First-principles data

## Mn3Ge2O8 (C2)
r²SCAN+U results
largest atomic moment: 4.16 μB
magnetisation: 0.00 T
lead of parallel spins over the best other order: -7 meV per magnetic atom

## tetragonal Ba2IrO4 (I4/mmm, no. 139)
HSE06+D3 results
largest atomic moment: 0.47 μB
magnetisation: 0.00 T
lead of parallel spins over the best other order: -4 meV per magnetic atom
experimental value: ordered moment 0.34 μB (for Ir, muon spin rotation)

## Gd3CdC (Pm-3m)
r²SCAN results
largest atomic moment: 7.03 μB
magnetisation: 2.13 T
size of the spin polarisation at Fermi level: 23 %
lead of parallel spins over the best other order: 36 meV per magnetic atom

## KRuO3 (Cmcm)
GGA-PBE results
largest atomic moment: 0.86 μB
magnetisation: 0.00 T
size of the spin polarisation at Fermi level: 0.0 %
lead of parallel spins over the best other order: -39 meV per magnetic atom

## tetragonal CsMnFeSb2 (P4_2/mmc, no. 131)
r²SCAN results
largest atomic moment: 3.90 μB
magnetisation: 0.00 T
size of the spin polarisation at Fermi level: 0.0 %
lead of parallel spins over the best other order: -280 meV per magnetic atom

## orthorhombic ScTa2CoB4 (Immm, no. 71)
r²SCAN results
largest atomic moment: 0.19 μB
magnetisation: 0.02 T
size of the spin polarisation at Fermi level: 9 %
lead of parallel spins over the best other order: 1 meV per magnetic atom

## KCuCrS3 (Cmcm)
r²SCAN results
largest atomic moment: 2.72 μB
magnetisation: 0.21 T
size of the spin polarisation at Fermi level: 77 %
lead of parallel spins over the best other order: 2 meV per magnetic atom

## Li2MnCrO4 (P-1)
r²SCAN+U results
largest atomic moment: 3.32 μB
magnetisation: 0.00 T
lead of parallel spins over the best other order: -47 meV per magnetic atom